DFT results

When IrCo2RuSi8 in No. 65 is calculated with PW91 (remark: doubtful: it includes the strain energy of another functional's geometry), the ΔEf is -0.37 eV atom⁻¹. We ran PBE+D3(BJ) on ZrSSe in No. 186 (remark: doubtful) and found that its N(E) within ~0.4 eV of EF is 0.252 states/eV per atom. We ran DFT-LDA on the neutral point defect V(N) (site 4 of 8) in Ge5SnN8 in No. 6 (28-atom cell) (remark: doubtful) and found that its total spin magnetic moment of the cell is 0.001 μ_B and its maximum atom-resolved spin moment is 0.000 μ_B. We ran SevenNet-l3i5 (machine-learned potential) on the point defect Ga(Mg) in MgSiO3 in No. 12 (1 in 6) (remark: doubtful: it relaxed to a cell whose proportions differ from the given one's by over 8%) and found that its energy of substitution is 3.38 eV. When Mo4S7Se in No. 6 is calculated with DFT (PBE), the calculated widest band gap in the vicinity of the Fermi level is 0.747 eV and the calculated HOMO-LUMO energy gap ΔEHL is 0.747 eV. We ran DFT (PBE) on the (001) surface plane of gamma-TeO2 (13.2 Å film) and found that its ionization potential is 6.92 eV. When the (11-20) surface of SnSiC2 in P63mc (8.4 Å film) is calculated with PBE0@PBE, the electron affinity is 4.13 eV. We ran DFT-LDA on the neutral point defect Te(Cd) in CdPbTe2 in No. 166 (28-atom cell) and found that its N(E) within ~0.4 eV of EF is 0.274 states/eV per atom. We ran DFT (PBE) on the (11-20) surface of Nb2MoCN2 in P-6m2 (8.9 Å film) and found that its surface energy σ is 2.53 J/m2. We ran PBEsol+D3(BJ)-ATM on Hg3ZnTe4 in No. 215 and found that its compression modulus is 49 GPa. When LiPSe2 in No. 9 (under +2.4% of biaxial strain in the (100) plane (on the ordered crystal's own axes)) is calculated with HSE03, the calculated widest band gap in the vicinity of the Fermi level is 1.619 eV and the calculated HOMO-LUMO energy gap ΔEHL is 1.619 eV. When the (001) surface plane of VTa2C3 in No. 71 (4.6 Å film) is calculated with DFT (PBEsol), the work function Φ is 4.27 eV. We ran MEAM (force field) on the (001) surface plane of MoPt2-type Pt2V in No. 71 (4.2 Å film) and found that its surface energy σ is 2.92 J/m2. When an ultrathin sheet of delta-GaSe in No. 186 (2 layers) is calculated with r2SCAN+D3(BJ), the calculated smallest direct gap is 2.070 eV. As measured, GaSe (P63mc) has a band gap of 3.0 eV (film, 2 layers, 77 K, scanning tunnelling spectroscopy). We ran PET-OMAD-S+D3(BJ) (machine-learned potential) on an ultrathin sheet of 1T-HfSe2 (2 layers) and found that its energy of cleavage is 0.75 J/m2. When Si6SnGe5 in No. 157 is calculated with SevenNet-l3i5 (machine-learned potential), the polycrystalline longitudinal elastic wave velocity vl is 5.208 km/s, the shear sound speed (polycrystalline) is 2.889 km/s and the Debye temperature (elastic) is 337.6 K. When CoPdPt2Ge2Si2 in I4mm is calculated with DFT (PBEsol), the mean atomic volume is 14.1 Å^3/atom. We ran AM05 on the neutral point defect V(As) (8-fold site) in WAs2 in No. 12 (36-atom cell) and found that its N(E) within ~0.4 eV of EF is 0.463 states/eV per atom. We ran rev-vdW-DF2 on the (11-20) surface plane of Si2CGe in No. 156 (3.5 Å film) and found that its ionization potential is 4.85 eV. We ran PBE+D3(BJ) on an ultrathin sheet of SbVSe4 in No. 10 (1 layer) and found that its work function Φ is 5.34 eV. We ran PET-MAD-S 1.6 (machine-learned potential) on zinc-blende ScN and found that its mean atomic volume is 14.4 Å^3/atom. When ScN (Fm-3m) is measured, the volume is 11.39 Å³/atom (diffraction). When the point defect Sn(Al) (site 5 of 5) in Al10MoW in No. 149 (1 in 30) is calculated with DFT (PBE), the a is 4.943 angstrom, the unit cell dimension c is 8.915 angstrom, the average bond length at the dopant site (12 nearest neighbors) is 2.862 angstrom and the volumetric strain based on volume per atom is 1.420 %. When CuSe2 in Pa-3 is calculated with DFT-LDA, the mean atomic volume is 18.2 Å^3/atom. Experimentally, CuSe2 (Pnnm) has a volume of 19.43 Å³/atom (diffraction). We ran PET-OMat-S (machine-learned potential) on NiPtFe2 in No. 47 (remark: without LO-TO splitting) and found that its top zone-centre optical mode is 242 cm^-1. When a sheet of VPtSe2Te2 in Cm (2 layers) is calculated with PBE+D3(BJ), the mean distance to the closest neighbouring atom is 2.518 angstrom, the vertical distance between the top and bottom atoms is 9.289 angstrom and the average interlayer spacing is 5.893 angstrom. We ran DFT (PBEsol) on Mg3SiGe2N6 in P31m (remark: doubtful) and found that its orientationally averaged effective hole mass (harmonic average) is 0.669 m0. We ran PET-OMAD-S+D3(BJ) (machine-learned potential) on BiSb3Se3Te3 in Cm and found that its lowest optical phonon frequency at Γ (imaginary shown as negative) is 34.50 cm^-1. When the (001) surface of Ti2Ag in I4/mmm (6.0 Å film) is calculated with EAM (force field), the surface energy σ is 1.64 J/m2. We ran SevenNet-0 (machine-learned potential) on the neutral point defect Ge(Si) (site 3 of 3) in Si3Ge7 in No. 160 (40-atom cell, Si-rich) and found that its ΔEf is 0.02 eV. We ran DFT (PBEsol) on the (100) surface plane of MnCrB8 in No. 12 (8.1 Å film) and found that its work function Φ is 5.61 eV. When the (001) surface plane of rock-salt LiCl in No. 225 (15.4 Å film) is calculated with DFT (PBE), the ionization potential is 7.05 eV. We ran DFT (PBEsol) on the (110) surface plane of WGeSi in No. 107 (18.4 Å film) and found that its N(E) within ~0.2 eV of EF is 0.481 states/eV per atom.